Computed values

Compound  Symmetry  System  Method  Average volume per atom [Å^3/atom]  expt.
delafossite CuGaO2  R-3m  -  PBEsol  10.9  volume = 11.32 Å³/atom (diffraction)
tetragonal ordered Zr$_{0.5}$Ti$_{0.5}$O$_{2}$  I$\bar{4}$m2  -  PBE  13.1  -
tetragonal ordered Si$_{0.5}$Ge$_{0.25}$Sn$_{0.25}$  P$\bar{4}$m2  +2% biaxial strain in the (001) plane  LDA  24.0  -
tetragonal ordered Mg$_{0.75}$Zn$_{0.25}$O  I4/mmm  -  PET-OMAD-S+D3(BJ) (machine-learned potential)  9.2  -
CuAu-I Ga$_{0.5}$Al$_{0.5}$As  -  +1.6% uniaxial strain along [001]  GFN1-xTB (tight binding)  22.9  -
B2 TiRu  Pm-3m  at 3 GPa  PBEsol  14.0  TiRu (Pm-3m) at ambient pressure: volume = 14.42 Å³/atom (diffraction)
rock salt indium(III) antimonide  Fm$\bar{3}$m  -  PBE  28.8  InSb (F-43m): volume = 34.12 Å³/atom (diffraction)
tetragonal PtS (platinum monosulfide)  P4$_{2}$/mmc  -4.5% biaxial strain in the (001) plane  r²SCAN+rVV10  17.5  unstrained PtS (P42/mmc): volume = 18.36 Å³/atom (diffraction)